Computed values

| Compound | Symmetry | Case | Method | Calculated band gap [eV] | expt. |
|---|---|---|---|---|---|
| InB3P3As | P3m1 | - | HISS | 0.00 | - |
| In3AlP2As2 | Amm2 | +1.5% uniaxial strain along [001], other dimensions held | WC | 0.33 | - |
| KGaSnS4 | I-4 | -0.75% biaxial strain in the (001) plane | TM | 2.73 | unstrained KGaSnS4 (cubic, Pa-3): band gap 2.1 eV |
| In2GaN3 | P-3m1 | at 10 GPa | DD-r2SCANH | 1.99 | - |
| CaCdOSe | P63mc | - | DFT-r2SCAN | 1.63 | - |
| Sr5CdO6 | C2/m | - | DFT-HSE06 | 4.07 | - |
| NaAl2S3I | Cm | -2.25% biaxial strain in the (001) plane | DD-r2SCANH | 4.58 | - |
| GeSiC | P-3m1 | - | DFT-HSE06 | 0.00 | - |
| CuInTe2 | I-42d | - | DFT-r2SCAN | 0.43 | band gap 0.95 eV |
| Y6C3SeS2 | C2/m | - | DFT-PBEsol | 0.00 | - |
| Si2Br | R-3m | - | DD-r2SCANH | 1.89 | - |
| TaW2MoP4 | P-6m2 | - | r2SCAN+SOC | 0.00 | - |
| ScIn2AlN4 | Amm2 | at 8 GPa | PBE0 | 3.24 | - |
| VMnSi2 | F-43m | - | DFT-PBEsol | 0.00 | - |
| Ba3Sc2ZrO9 | P-3m1 | - | HSEsol+SOC | 0.00 | - |
| Sn2GeSi | P3m1 | +1.5% biaxial strain in the (11-20) plane, other dimensions held | DFT-HSE06 | 0.00 | - |
| In2GaBSb4 | Pmm2 | - | optB88-vdW | 0.00 | - |
| TiGe | P-6m2 | - | PBEsol+DMFT | 0.00 | - |
| LaTa2Ir2 | I4/mmm | - | DFT (LDA) | 0.00 | - |
| TaNb3C2N2 | P3m1 | - | DFT-r2SCAN | 0.00 | - |
| Mg6ZnO7 | I4/mmm | - | DFT (LDA) | 3.01 | - |
| Mg3Zn3S5Se | P3m1 | - | DFT-r2SCAN | 2.39 | - |
| RhTeS2 | C2/m | +1.6% biaxial strain in the (001) plane | DFT-r2SCAN | 0.00 | - |
| BaLa2Co | R3m | - | DFT-PBEsol | 0.00 | - |
| Si2Te3 (silicon sesquitelluride) | P-31m | - | DFT-r2SCAN | 0.00 | Si2Te3 (hexagonal, P-31c): band gap 1.89 eV |
| LaGaSe2 | P21 | +2% biaxial strain in the (001) plane | optB88-vdW | 0.79 | - |
| InGa2AlN2Sb2 | Pm | - | HISS | 0.00 | - |
| Hg2SnGeP4 | I-4 | - | LAK | 0.29 | - |
| elpasolite cesium lithium lanthanum chloride | - | - | DFT-HSE06 | 6.42 | - |
| K4H2ClBr | P2/m | +3% biaxial strain in the (001) plane | DFT-HSE06 | 4.55 | - |
| Pt4NbV3 | I4/mmm | - | HSEsol | 0.00 | - |
| CdZn2SeTe2 | P2 | -1.2% uniaxial strain along [010] | SCAN+rVV10 | 0.50 | - |